Computed values

Q: What does DFT (PBE) give for tetragonal Sn2CdCa in P4/mmm (-1.2% biaxial strain parallel to (001))?
A: The volume per atom is 25.9 Å3/atom.

Task: estimate the r²SCAN+rVV10 result for tetragonal Sn2CO2 in I-4m2.
Answer: volume per atom 14.2 Å3/atom

Q: What does r2SCAN meta-GGA give for orthorhombic Sn2PbBaO6 in Amm2 (+1% biaxial strain parallel to (001))?
A: The volume per atom is 14.1 Å3/atom.

In experiments on unstrained NiS (P63/mmc), the volume is 13.60 Å³/atom (diffraction).
Task: estimate the MACE-MPA-0 (machine-learned potential) result for alpha-NiS in P63/mmc (+2.4% biaxial strain in the (0001) plane).
Answer: volume per atom 13.9 Å3/atom

Q: What does SevenNet-l3i5 (machine-learned potential) give for TaNb2N3 in Amm2?
A: The volume per atom is 11.1 Å3/atom.

Q: What does EAM (force field) give for CuTaCo2 in P4/mmm (remark: doubtful: it relaxed to a cell whose proportions differ from the given one's by over 8%)?
A: The volume per atom is 12.8 Å3/atom.

Q: What does r²SCAN+D4 give for hexagonal AlB2As3 in P-6m2?
A: The volume per atom is 18.2 Å3/atom.

Q: What does rev-vdW-DF2 give for B3P2As in Imm2?
A: The volume per atom is 12.4 Å3/atom.

Task: estimate the Stillinger-Weber (force field) result for rhombohedral ZnCd5S6 in R3 (-2% biaxial strain parallel to (0001)).
Answer: volume per atom 23.3 Å3/atom

Q: What does MS2 give for monoclinic ZrGeSi2O8 in C2/m (at 8 GPa)?
A: The volume per atom is 9.2 Å3/atom.

Task: estimate the DFT (PBE) result for tetragonal W2CaBaO8 in I-4.
Answer: volume per atom 15.5 Å3/atom

Task: estimate the RPBE result for cubic Sc3HfN4 in Pm-3m (+1.5% [001] uniaxial strain).
Answer: volume per atom 11.8 Å3/atom

Task: estimate the DFT (PBE) result for HfSnSe4 in P4/mmm (at 2 GPa).
Answer: volume per atom 24.4 Å3/atom

In the lab, unstrained Ag3VO4 (C2/c) shows a volume of 14.58 Å³/atom (100 K, diffraction).
Q: What does PET-OMAD-S+D3(BJ) (machine-learned potential) give for monoclinic silver orthovanadate in C2/c (-1.5% biaxial strain parallel to (001))?
A: The volume per atom is 13.2 Å3/atom.

Task: estimate the MACE-MPA-0 (machine-learned potential) result for tetragonal Zn4MgO5 in I-4.
Answer: volume per atom 12.4 Å3/atom

As measured, PtS (P42/mmc) has a volume of 18.36 Å³/atom (diffraction).
Q: What does DFT (PBEsol) give for hexagonal platinum(II) sulfide in P6_3/mmc?
A: The volume per atom is 16.2 Å3/atom.

Measurements on Ti2Ni (Fd-3m) find a volume of 15.11 Å³/atom (diffraction).
Q: What does DFT (PBEsol) give for cubic Ti2Ni in Fm-3m?
A: The volume per atom is 16.0 Å3/atom.

Q: What does DFT (PBE) give for orthorhombic Ta2AsP in Imm2 (+2.25% [100] uniaxial strain)?
A: The volume per atom is 16.9 Å3/atom.

Task: estimate the PBE+D3(BJ) result for orthorhombic ZrBaTe6 in Amm2 (+3% biaxial strain parallel to (001)).
Answer: volume per atom 31.7 Å3/atom

Experimentally, PtSe2 (P-3m1) at ambient pressure has a volume of 20.18 Å³/atom (diffraction).
Q: What does PBE+D3(BJ) give for 1T-platinum diselenide (at 1 GPa)?
A: The volume per atom is 19.5 Å3/atom.

Task: estimate the DFT-LDA result for triclinic ZnSn3O4 in P-1.
Answer: volume per atom 16.6 Å3/atom

Q: What does SevenNet-0 (machine-learned potential) give for tetragonal InAsAl2N4 in P-42m?
A: The volume per atom is 12.9 Å3/atom.

Q: What does MACE-MPA-0 (machine-learned potential) give for BiSb in P2/m?
A: The volume per atom is 34.8 Å3/atom.

Task: estimate the GFN1-xTB (tight binding) result for monoclinic Mo4SSe7 in Pm (remark: doubtful: it relaxed to a cell whose proportions differ from the given one's by over 8%).
Answer: volume per atom 20.0 Å3/atom